{"compound": "trigonal AuGeBi", "space_group": "P3m1, #156", "method": "HSE06", "average volume per atom [Å³/atom]": 23.5}
{"compound": "chalcopyrite CuBSe2", "system": "+1.5% biaxial strain in the (001) plane", "method": "r2SCAN+D3(BJ)", "remark": "without LO-TO splitting", "highest-frequency Γ mode without LO–TO splitting [cm-1]": 582}
{"compound": "tetragonal Si3Ge2Sn", "space_group": "I-4m2, #119", "method": "PET-OMat-S (machine-learned potential)", "elastic stiffness constant C44 [GPa]": 49.43, "Voigt-Reuss-Hill Poisson ratio ν_VRH": 0.244, "Vickers hardness (empirical model) [GPa]": 6.034, "longitudinal sound velocity vl (polycrystalline) [km/s]": 5.386, "transverse wave speed cT in a polycrystalline solid [km/s]": 3.136, "θD from elastic constants [K]": 360.5}
{"compound": "monoclinic Rb2HfBr4I2", "space_group": "C2/m, #12", "system": "-1.2% uniaxial strain along [010]", "method": "r²SCAN", "maximum distance from I to its first-shell neighbors [Å]": 2.874, "average strain perpendicular to the loading direction [%]": 0.324}
{"compound": "Ta6GeSi2", "space_group": "P-62m", "method": "PBEsol", "calculated bandgap [eV]": 0.00}
{"compound": "orthorhombic LaYPtGe", "space_group": "Amm2, #38", "method": "optB86b-vdW", "ΔEf [eV/atom]": -1.04}
{"compound": "orthorhombic SrPbTi2O6", "space_group": "Pmm2, #25", "method": "HSE06", "ΔEf [eV/atom]": -2.87}
{"compound": "BaAg2Si2", "space_group": "I4/mmm", "method": "r2SCAN-L", "average volume per atom [Å³/atom]": 22.0}
{"compound": "tetragonal NaAgAl2S4", "space_group": "I-4, #82", "system": "+2% biaxial strain in the (001) plane, other dimensions held", "method": "r²SCAN", "remark": "without LO-TO splitting", "highest-frequency Γ mode without LO–TO splitting [cm-1]": 428}
{"compound": "rhombohedral ordered Ba0.5Sr0.5SeO4", "space_group": "R-3, #148", "method": "HISS+SOC", "electron effective mass m* [m0]": 0.49}
{"compound": "orthorhombic zirconium germanate (ZrGeO4)", "space_group": "Cmmm, #65", "system": "+1.6% biaxial strain in the (010) plane", "method": "r²SCAN", "average volume per atom [Å³/atom]": 11.5, "measured": "unstrained ZrGeO4 (I41/a): volume = 10.41 Å³/atom (diffraction)"}
{"compound": "tetragonal strontium disulfide (SrS2)", "space_group": "I4/mcm, #140", "method": "DD-r2SCANH", "calculated bandgap [eV]": 2.99, "measured": "SrS2 (C2/c): band gap = 2.47 eV (nanostructure, diffuse reflectance)"}
{"compound": "Ag2H6N2IBr", "space_group": "Pm", "method": "PET-MAD-S 1.6 (machine-learned potential)", "bulk modulus [GPa]": 10}
{"compound": "FeGa2Si", "space_group": "P63/mmc", "system": "-3.6% biaxial strain in the (0001) plane", "method": "LDA", "near-Fermi-level density of states (DOS, window half-width ≈ 0.2 eV) [states/eV per atom]": 0.412, "E_strained − E_unstrained [meV atom⁻¹]": 44.66, "average in-plane stress (tensile positive) [GPa]": -16.31}
{"compound": "chalcopyrite cadmium germanium arsenide", "system": "at 2 GPa", "method": "PBEsol", "lowest ω_opt(Γ) (< 0 if imaginary) [cm-1]": 36.82}
{"compound": "Be2Zn3Se4Te", "space_group": "R3m", "method": "r²SCAN", "ΔEf [eV/atom]": -0.76}